Within PBEsol, Zr6ScGa2O3 (C2/m) is found to have a Debye temperature (elastic) of 356.7 K.
Cu2ZrP2 (P-3m1) (+4.5% uniaxial strain along [0001]) was studied in r²SCAN+SOC, where its electronic density of states near the Fermi level (within about 0.2 eV) equals 0.156 states/eV per atom, its strain energy E$_{s}$ equals 18.22 meV per atom and its uniaxial stress (tension positive) equals 8.255 GPa.
Within PBEsol, V$_{3}$B$_{4}$ (No. 71) (fixed Mo$_{3}$B$_{4}$ cell) is found to have a wavenumber of the lowest-lying optical phonon at the Brillouin zone centre (negative if imaginary) of 210.1 1/cm.
Within r2SCAN, HgPbSTe (No. 25) is found to have a m$_{e}$* of 0.40 mₑ.
As measured, OsB2 (Pmmn) has a volume of 9.18 Å³/atom (diffraction). orthorhombic OsB2 (Pmmn) was studied in TPSS, where its volume equals 9.2 Å3/atom.
Within PBEsol, CdMgCs$_{2}$As$_{2}$ (No. 115) is found to have a volume of 30.3 Å3/atom.
Within HSE06+BSE, chlorine monofluoride (No. 14) is found to have a lowest direct exciton binding energy of 3.332 eV and an E$_{opt}$ (first bright exciton) of 3.149 eV.
When SiC (R3m) is measured, the volume is 10.36 Å³/atom (diffraction). SiC (Pnnm) was studied in GFN1-xTB (tight binding), where its volume equals 11.6 Å3/atom.